First-principles data

When MgBi$_2$TiO$_6$ in #146 (-1.6% biaxial strain in the (0001) plane) is calculated with DFT (LDA), the atomic volume is 11.8 A^3/atom.
We ran DFT-PBEsol on NbSeF$_2$ in #123 and found that its calculated energy band gap is 0.00 eV.
When tellurantimony (Sb$_2$Te$_3$) is calculated with DFT (LDA), the atomic volume is 31.3 A^3/atom. Measurements on it find a volume of 31.97 Å³/atom (302 K, diffraction).
When CoNiCu$_2$ in #156 (-2.4% biaxial strain in the (0001) plane) is calculated with DFT (r2SCAN), the electronic DOS in a window of about ±0.2 eV centered on the Fermi energy is 0.522 states/eV per atom, the spin polarisation of the electronic states near the Fermi level is -40.27 % and the maximum local spin moment is 1.825 Bohr magnetons.
We ran DFT (LDA) on ScNiAs in #216 and found that its bulk modulus K is 141 GPa.
We ran DFT-PBE on Ag$_2$CuSn in #11 (+1.2% biaxial strain in the (001) plane) and found that its atomic volume is 17.9 A^3/atom.
When LuGa$_2$AlO$_6$ in #146 is calculated with DFT (r2SCAN), the electron band mass is 0.34 m₀.
When ordered Hf$_{0.5}$Ti$_{0.5}$O$_2$ in #113 (-1% uniaxial strain along [100]) is calculated with DFT-PBE, the atomic volume is 11.6 A^3/atom.
When vacancy-ordered double perovskite Rb$_2$SnBr$_6$ is calculated with DFT (LDA), the calculated energy band gap is 0.81 eV.
When LaTi$_3$Si$_4$ in #6 (-3.6% biaxial strain in the (010) plane) is calculated with MACE-MPA-0 (machine-learned potential), the atomic volume is 16.9 A^3/atom.
When LaAlO$_3$ in #156 is calculated with GW (G0W0@PBEsol), the calculated energy band gap is 3.81 eV. In the lab, LaAlO3 (rhombohedral perovskite, R-3c) shows a band gap of 5.5 eV (single crystal, 300 K, VUV optical absorption).
We ran DFT-PBE on CaLa$_4$ZnSe$_8$ in #82 and found that its density is 5.801 g/cm^3, its avg. NN distance r$_{NN}$ is 2.868 Å, its unit-cell parameter a is 8.900 Å, its c is 9.345 Å and its ⟨d$_{NN}$⟩ (Zn site, 4-fold coordination) is 2.722 Å.
When PbZnSeTe in R3m is calculated with PET-MAD-S 1.6 (machine-learned potential) (remark: without LO-TO splitting), the highest phonon wavenumber at q = 0 (without LO–TO splitting) is 179 cm⁻¹.
We ran PBE+D3(BJ) on W2Se3S in Cm and found that its unit-cell parameter a is 12.77 Å, its b is 3.253 Å, its c is 5.630 Å, its density is 9.135 g/cm^3, its avg. NN distance r$_{NN}$ is 2.470 Å and its lattice parameter β (conventional cell) is 98.28 °.
We ran r²SCAN+rVV10 on PbS in #194 (started as wurtzite) and found that its E − E$_{rocksalt}$ is 155.9 meV atom⁻¹.
We ran MACE-MPA-0 (machine-learned potential) on GaBNP in #156 (at 10 GPa) and found that its atomic volume is 11.2 A^3/atom.